DFT results

Q: What does HSE06 hybrid DFT give for Th3AsN3 [R-3]?
A: The calculated least direct gap is 1.12 eV, the density is 8.95 g/cm³ and the energy above competing phases is -4 meV/atom.

Q: What does HSE06 hybrid DFT give for Ba2TiO4 [I4/mmm]?
A: The calculated least direct gap is 3.48 eV.

Q: What does HSE06 hybrid DFT give for SrCa2O3 [P-3m1, No. 164]?
A: The calculated least direct gap is 5.31 eV.

Q: What does r²SCAN+U+rVV10 give for chromium metaphosphate [Cc, No. 9]?
A: The calculated least direct gap is 3.68 eV.

Q: What does HSE06 hybrid DFT give for YGaN2 [Pmc21, No. 26]?
A: The calculated least direct gap is 2.42 eV, the density is 5.39 g/cm³ and the energy above competing phases is 211 meV/atom.

Task: estimate the HSE06 hybrid DFT result for RbBSe3 [P21/c, No. 14].
Answer: calculated least direct gap 2.63 eV and calculated band gap with spin-orbit coupling 2.52 eV

Task: estimate the HSE06 hybrid DFT result for 15R-ZnS [R3m].
Answer: calculated least direct gap 3.43 eV
Measurements on ZnS (cubic, F-43m) find a band gap of 3.8 eV (single crystal).

Q: What does HSE06 hybrid DFT give for MgGa2GeN4 [I-42m]?
A: The calculated least direct gap is 3.43 eV.

Task: estimate the HSE06 hybrid DFT result for beryllium oxide [F-43m, No. 216].
Answer: calculated least direct gap 9.60 eV, density 3.06 g/cm³ and energy above competing phases 8 meV/atom
In experiments on BeO (P63mc), the band gap is 10.6 eV. In experiments on BeO (alpha, hexagonal, P63mc), the density is 3 g/cm³.

Task: estimate the HSE06 hybrid DFT result for Lu(SH)S [Cmc21].
Answer: calculated least direct gap 3.52 eV and calculated band gap with spin-orbit coupling 2.94 eV

Q: What does HSE06 hybrid DFT give for Dy2CuGe4O12 [P-1, No. 2] (remark: 4f levels left out)?
A: The calculated least direct gap is 4.60 eV and the calculated band gap with spin-orbit coupling is 4.28 eV.

Task: estimate the r²SCANh result for half-Heusler TiPtSn.
Answer: calculated least direct gap 2.23 eV, calculated band gap with spin-orbit coupling 1.38 eV, density 10.23 g/cm³ and energy above competing phases -286 meV/atom

Q: What does r2SCAN meta-GGA give for LiVN2 [Pna21, No. 33]?
A: The calculated least direct gap is 1.96 eV.

Q: What does HSE06 hybrid DFT give for Rb2K2OBr2 [I4/mmm]?
A: The calculated least direct gap is 2.14 eV.

Task: estimate the HSE06 hybrid DFT result for Tl5BiTe4 [C2/m, No. 12].
Answer: calculated least direct gap 0.87 eV and calculated band gap with spin-orbit coupling 0.32 eV

Q: What does HSE06+D3 give for HgCdO2 [C2/m, No. 12]?
A: The calculated least direct gap is 2.09 eV, the calculated band gap with spin-orbit coupling is 2.10 eV, the density is 9.49 g/cm³ and the energy above competing phases is -10 meV/atom.

Q: What does HSE06 hybrid DFT give for Zn4MnTe4S [I-4, No. 82]?
A: The calculated least direct gap is 2.52 eV.

Q: What does HSE06 hybrid DFT give for strontium copper tellurate [I4/m, No. 87]?
A: The calculated least direct gap is 3.55 eV.

Q: What does HSE06 hybrid DFT give for Ag2ZrF7 [Cmcm, No. 63]?
A: The calculated least direct gap is 2.61 eV.

Task: estimate the HSE06 hybrid DFT result for As4Te3S3 [Cm, No. 8].
Answer: calculated least direct gap 0.97 eV and calculated band gap with spin-orbit coupling 0.85 eV

Task: estimate the HSE06 hybrid DFT result for Cd2TeSe [I-42d, No. 122].
Answer: calculated least direct gap 1.47 eV

Task: estimate the HSE06 hybrid DFT result for NaAsS2 [P21/c, No. 14].
Answer: calculated least direct gap 1.93 eV and calculated band gap with spin-orbit coupling 1.93 eV
Experimentally, it has a band gap of 2.23 eV.

Q: What does HSE06 hybrid DFT give for calcium orthostannate [Pbam, No. 55]?
A: The calculated least direct gap is 4.61 eV, the density is 4.79 g/cm³ and the energy above competing phases is -24 meV/atom.
Experiment gives it a band gap of 5.05 eV.

Task: estimate the r²SCAN+U result for BiMgVO5 [P21/c, No. 14].
Answer: calculated least direct gap 3.52 eV